First-principles data

Task: estimate the DFT-LDA result for a sheet of 1T-PtSe2 in P-3m1 (2 layers).
Answer: EA 4.89 eV

Task: estimate the r2SCAN meta-GGA result for Sn3PbSe4 in No. 221.
Answer: a 6.049 Å

Q: What does HSE06@PBE give for a (11-20) slab of NaNCO in No. 160 (6.9 Å thin film)?
A: The calculated direct band gap is 6.031 eV.

Task: estimate the RPBE result for a (100) slab of LaIrSi3 in No. 107 (4.3 Å thin film).
Answer: work function 4.11 eV

Q: What does SevenNet-0 (machine-learned potential) give for a substitutional Cl impurity at the P site (site 1 of 2) in Mn6Ni16P7 in No. 225 (sublattice concentration 1/7)?
A: The substitution energy E_sub is 5.13 eV.

Q: What does BLYP give for the (100) surface of CuGaO2 in Pna21 (13.3 Å film)?
A: The EA is 4.64 eV.

Task: estimate the PBE+D3(BJ) result for a neutral N vacancy in willemite-II Si3N4 in No. 220 (28-atom supercell).
Answer: total spin magnetic moment of the cell 1 μB and largest local spin magnetic moment μ_spin 0.045 μB

Q: What does WC give for rhombohedral LaAlO3?
A: The mean atomic volume is 10.9 A^3/atom.
When it is measured, the volume is 10.85 Å³/atom (diffraction).

Q: What does DFT (PBEsol) give for a neutral Th vacancy in ThSiS in No. 139 (30-atom supercell, referenced to the pure elements) (remark: doubtful)?
A: The ΔEf is 5.27 eV.

Q: What does DFT-LDA give for the (100) surface of HgSO4 in Pmn21 (13.1 Å film)?
A: The surface energy per unit area is 0.48 J/m2.

Q: What does DFT (PBEsol) give for a (001) slab of orthorhombic perovskite SrZrO3 in No. 62 (11.5 Å thin film)?
A: The calculated direct band gap is 3.799 eV.

Task: estimate the PBE0 result for a (110) slab of CsLiCrO4 in No. 216 (8.7 Å thin film) (remark: doubtful).
Answer: calculated direct band gap 4.255 eV